* GaSbSe3 (space group Pnma): PET-OMat-S+D3(BJ) (machine-learned potential) (remark: without LO-TO splitting) ω_max(Γ) 302 cm^-1
* Re2SnTe8W (space group Pm), at 2 GPa: PBE+D3(BJ) atomic volume 24.2 Å³/atom
* BST50 (BaSrTi2O6) (space group Pm), -1.6% biaxial strain in the (100) plane: DFT-PBEsol elastic strain energy 4.682 meV atom⁻¹, average in-plane stress (σ_xx + σ_yy)/2 (tensile > 0) -4.096 GPa
* Ge2SiSn (space group R3m), +1% biaxial strain in the (10-10) plane: DFT-PBEsol lattice constant c 20.47 angstrom, ρ 4.817 g/cm^3, ⟨d_NN⟩ 2.473 angstrom, shortest center-to-vertex distance in the Ge coordination polyhedron 2.410 angstrom, maximum distance from Ge to its first-shell neighbors 2.664 angstrom, strain component in the direction normal to (10-10) -0.646 %
* In2SeS (space group P-6m2): DFT (LDA) calculated minimum vertical band gap 0.304 eV
* GeIrPt5Si5 (space group Pm): DFT (r2SCAN) (remark: doubtful: it includes the strain energy of another functional's geometry) formation energy from the elements -0.58 eV atom⁻¹
* Ga3N2P (space group P3m1): r²SCAN+D3(BJ) N(E) within ~0.4 eV of E_F 0.052 states/eV per atom
* As2In3P (space group I-4m2), +3% biaxial strain in the (001) plane, other dimensions held: DFT-PBEsol elastic strain energy 18.36 meV atom⁻¹, average in-plane stress (σ_xx + σ_yy)/2 (tensile > 0) 3.393 GPa
* chalcostibite copper antimony disulfide (space group Pnma), +1.6% biaxial strain in the (001) plane: PBE+D3(BJ) electron effective mass 0.42 m_0
* CeLaTe6, ultrathin sheet: hybrid DFT (HSE06) (remark: doubtful: this k-mesh is coarse for a metal) vacuum work function 4.84 eV
* 24R-silicon carbide, +1.2% uniaxial strain along [1-100]: Tersoff (force field) atomic volume 10.4 Å³/atom [observed: unstrained SiC (24-layer polytype, R3m): volume 10.37 Å³/atom (diffraction)]
* HfZrSe4, sheet, +2% uniaxial strain along a shortest lattice vector: rVV10 conduction band minimum below the vacuum level 5.12 eV
* GeSb2Te4, sheet: DFT-PBEsol conduction band minimum below the vacuum level 4.13 eV
* HfSi8Ti3 (space group C222): SevenNet-l3i5 (machine-learned potential) G_VRH 64.00 GPa, VRH-averaged elastic modulus E 168.4 GPa, Poisson's ratio from the Hill-averaged bulk and shear moduli 0.316, polycrystalline longitudinal elastic wave velocity v_l 6.784 km/s, S-wave velocity of the polycrystalline material 3.519 km/s, θ_D from elastic constants 479.4 K
* Ga6S3Se2Te, ultrathin sheet, +1.6% uniaxial strain along a shortest lattice vector, other dimensions held: DFT (r2SCAN) ⟨d_NN⟩ 2.425 angstrom, separation of the outermost nuclei along the surface normal 4.819 angstrom, shortest center-to-vertex distance in the Se coordination polyhedron 2.440 angstrom, maximum distance from Se to its first-shell neighbors 2.450 angstrom
* LiNaNb2O6 (space group R3), at 12 GPa: RPBE (remark: doubtful) directionally averaged hole effective mass (harmonic mean) 2.422 m_0
* Bi2Cl8Hg3S2 (space group C2/m), -1% biaxial strain in the (001) plane: PBE0@PBE calculated VBM–CBM gap 4.78 eV [observed: unstrained Bi2Cl8Hg3S2 (C2/m): band gap 3.26 eV (optical measurement)]
* GeLaLiP2 (space group Pmmm): DFT-PBEsol formation energy from the elements -0.78 eV atom⁻¹
* BrIK2 (space group P4/mmm): DFT-PBE ρ 3.195 g/cm^3, ⟨d_NN⟩ 3.609 angstrom, lattice parameter a 4.200 angstrom, lattice constant c 8.397 angstrom, ⟨d_NN⟩ (K site, 14-fold coordination) 3.879 angstrom
* α-Sn (space group Fd-3m): DFT-PBE ⟨d_NN⟩ 2.873 angstrom, lattice parameter a 6.635 angstrom, ⟨d_NN⟩ (Sn site, 4-fold coordination) 2.873 angstrom [observed: a = 6.47 Å (α)]
* CdMg5Te6 (space group C2): DFT (r2SCAN) calculated minimum vertical band gap 1.662 eV
* Al2PAs (space group R3m), -1.5% uniaxial strain along [0001]: DFT-PBE (remark: without LO-TO splitting) ω_max(Γ) 418 cm^-1
* Al6TiW (space group P4/mmm): PET-MAD-S 1.6 (machine-learned potential) G_VRH 90.14 GPa, VRH-averaged elastic modulus E 216.9 GPa, elastic constant C11 203.6 GPa, elastic constant C12 122.9 GPa, elastic constant C13 41.27 GPa, elastic constant C33 277.0 GPa
* HfSe10Ti4 (space group P-3m1), -3.6% biaxial strain in the (0001) plane: PBE+D3(BJ) N(E) within ~0.4 eV of E_F 0.326 states/eV per atom, elastic strain energy 24.73 meV atom⁻¹, average in-plane stress (σ_xx + σ_yy)/2 (tensile > 0) -5.215 GPa